GGA-PBEsol run on Fe2TlS2 (I4/mmm) finished: average volume per atom = 17 Å³ per atom
MS0 run on LiBSe2 (I-42d), -1.5% axial strain along [001] at fixed cross-section finished: theoretical band-gap energy = 2.6 eV
r2SCAN meta-GGA run on MgZn3STe3 (Amm2) finished: m_h* (harmonic average over directions) = 0.309 mₑ
vdW-DF-C09 run on RbAs4N3O6 (P6/mmm) (remark: doubtful: it includes the strain energy of another functional's geometry) finished: E_f = -1.0 eV/atom
DFT-LDA run on Ti6NiAl (Pm-3) finished: mean density of states in a window of roughly ±0.2 eV centred on E_F = 1.311 states/eV per atom
GFN1-xTB (tight binding) run on Ga3Al2P4Sb (Imm2) finished: B_0 = 69 GPa
r2SCAN meta-GGA run on Zr3Pt2NiSi3 (P3m1) finished: second-order elastic constant C13 = 108.6 GPa, second-order elastic constant C33 = 272.2 GPa, second-order elastic constant C44 = 72.04 GPa, Poisson's ratio from the Hill-averaged bulk and shear moduli = 0.303, longitudinal acoustic velocity (polycrystalline average) = 5.624 km s⁻¹, polycrystalline transverse sound velocity = 2.992 km s⁻¹
PET-MAD-S 1.6 (machine-learned potential) run on Mg6Si2NF (Fm-3m), +1.6% isotropic strain within the (111) plane finished: average volume per atom = 16 Å³ per atom
HSE06 hybrid DFT run on MgCd2Zn3Te6 (P3m1) finished: density = 5.266 g/cm3, mean NN distance = 2.711 Å, a-axis lattice constant = 4.465 Å, unit-cell parameter c = 22.12 Å, avg. NN distance at the Cd site (4 neighbors) = 2.804 Å
HSE06+D3 run on C5H5ClIN (P21/m), -1.5% [001] uniaxial strain finished: average volume per atom = 14 Å³ per atom [lab value: unstrained C5H5ClIN (P21/m): volume = 14.63 Å³/atom (295 K, diffraction)]
OFR2 run on Sb2B2P3As (P3m1), on the lattice of Al2B2P3As finished: theoretical band-gap energy = 0.0 eV
r2SCAN meta-GGA run on HfTiP (P-62m), +0.5% [11-20] uniaxial strain finished: reflectance at 589 nm = 61.58 %, index of refraction at 589 nm = 3.052, imaginary refractive index (589 nm) = 3.919, index of refraction at 193 nm = 2.316, imaginary refractive index (193 nm) = 2.020
G0W0+BSE run on CsCl3 (R-3m) finished: binding energy of the first direct exciton = 3.727 eV, excitation energy of the lowest-lying bright excitonic state = 5.012 eV
GGA-PBEsol run on In5PAs4 (Imm2) finished: average volume per atom = 28 Å³ per atom
PBEsol+D3(BJ) run on C26H26Br2N2O3 (P-1) (remark: doubtful) finished: average electron effective mass = 6.33 mₑ
GGA-PBEsol run on RhCo5 (P-62m) finished: modulus of rigidity (Hill average) = 113.3 GPa, isotropic Young's modulus in the Voigt–Reuss–Hill (VRH) scheme = 293.9 GPa, second-order elastic constant C11 = 396.4 GPa, second-order elastic constant C12 = 190.3 GPa, second-order elastic constant C13 = 136.9 GPa, second-order elastic constant C33 = 445.3 GPa
HSE06 hybrid DFT run on NiIrCu6 (P4/mmm), +2% biaxial strain in the (001) plane finished: theoretical band-gap energy = 0.0 eV
HSE06 hybrid DFT run on VNi (P4/mmm) finished: mean density of states in a window of roughly ±0.2 eV centred on E_F = 0.584 states/eV per atom, average Fermi velocity = 5.221 10⁵ m/s, modulus of rigidity (Hill average) = 92.46 GPa, isotropic Young's modulus in the Voigt–Reuss–Hill (VRH) scheme = 244.5 GPa, second-order elastic constant C11 = 441.4 GPa, second-order elastic constant C12 = 94.10 GPa
MACE-MPA-0 (machine-learned potential) run on TaCr2BC (Pmc21) finished: E_f = -0.1 eV/atom
r²SCAN+rVV10 run on CrPd3As2 (Ibam) finished: mean density of states in a window of roughly ±0.4 eV centred on E_F = 0.464 states/eV per atom, spin polarisation near the Fermi level = -27.76 %, maximum atom-resolved spin moment = 2.558 μB
r²SCAN+SOC run on ZrPt2Ga (P42/mmc) finished: E_f = -0.8 eV/atom
r2SCAN meta-GGA run on W6Mo3Cr3C7N5 (P1), -0.5% isotropic strain within the (001) plane finished: average volume per atom = 10 Å³ per atom
r2SCAN meta-GGA run on LaPb2TaO6 (I4/m) finished: E_f = -2.5 eV/atom
GGA-PBEsol run on Nb4W2CoNi (R-3m) finished: average volume per atom = 15 Å³ per atom
r2SCAN meta-GGA run on D1a WNi4 finished: mean density of states in a window of roughly ±0.2 eV centred on E_F = 0.869 states/eV per atom
HLE17 run on Ti4CoCu8Al3 (P4/mmm), at 8 GPa finished: net magnetic moment μ = 0.4 Bohr magnetons per atom
r2SCAN meta-GGA run on zinc-blende indium phosphide (F-43m) finished: average electron effective mass = 0.07 mₑ [lab value: electron mass = 0.079 m_e (interband magnetooptic transitions)]
PET-OMAD-S (machine-learned potential) run on Pt3AgGa2 (P4/mmm) (remark: without LO-TO splitting) finished: top zone-centre optical mode = 218 cm^-1
r²SCAN+D3(BJ) run on C12H4I4O2S4 (P-1), at 1.5 GPa finished: average volume per atom = 15 Å³ per atom [lab value: C12H4I4O2S4 (P-1) at ambient pressure: volume = 17.76 Å³/atom (300 K, diffraction)]
r2SCAN meta-GGA run on KNCO (R3m) finished: theoretical minimum direct band gap = 5.104 eV
DFT-LDA run on C6H8Cl2N2Pd (P2/c), +2% isotropic strain within the (010) plane finished: theoretical minimum direct band gap = 1.269 eV
SCAN+rVV10 run on C4H12F4O2Se2Sn2 (P-1), 2 GPa finished: m_h* (harmonic average over directions) = 1.880 mₑ